In2Al2P3Sb in Pm, As substituting for P (site 2 of 3), 1 in 12 | PW91 (remark: doubtful: it includes the strain energy of another functional's geometry) | energy of substitution: 0.10 eV
Li9PN2 in R-3m | r2SCAN+D3(BJ) | harmonic average of the effective mass of holes over crystal directions: 1.111 m0
Si5Ge3 in P-43m | LDA | G_H: 62.83 GPa | polycrystalline Young's modulus (Hill): 152.4 GPa | elastic modulus C11: 151.9 GPa | elastic modulus C12: 56.92 GPa | elastic modulus C44: 75.78 GPa | Hill-averaged Poisson ratio: 0.213
SnO, neutral tin-site vacancy in a sheet, 36-atom cell, O-rich | SevenNet-0 (machine-learned potential) | energy of formation: -1.01 eV
Sc2AlN3 in P-3m1, C substituting for N (next to 3 Al and 3 Sc), 1 in 12 | HSE06 | computed largest energy gap near the Fermi level: 0.982 eV | computed HOMO-LUMO gap: 0.000 eV
In2Ga2As3N in Fmm2 | PBE | heat of formation: -0.19 eV/atom
cubic BaSnO3 in Pm-3m, Sr substituting for Ba, 1 in 7 | HSE06@PBE | computed largest energy gap near the Fermi level: 2.687 eV | computed HOMO-LUMO gap: 2.687 eV [measured: undoped BaSnO3 (cubic perovskite, Pm-3m): band gap 3.17 eV (single crystal, 5 K, optical absorption)]
InSbTeSe2, two-dimensional (2D) nanosheet | r2SCAN (remark: doubtful) | electron affinity χ: 4.38 eV
(110) ZrGeSi surface in F222, 8.9 Å film | PBEsol | E_vac − E_F: 4.02 eV
cristobalite-type BPO4 in I-4, neutral phosphorus-site vacancy, 30-atom cell | r2SCAN | total spin moment per cell: 1 μ_B | maximum spin magnetic moment on a single atom: 0.171 μ_B
MoN, (11-20) film, about 9 Å thick, with Ti for the outermost Mo | PBE | nearest-neighbor distance averaged over all atoms: 2.101 Å | thickness d from the bottommost to the topmost atom: 6.916 Å | nearest-neighbor distance between a substituted site and the rest of the film: 2.015 Å
(11-20) MgCd3S2Te2 surface in R3m, 4.3 Å film | PBE | electron affinity χ: 3.23 eV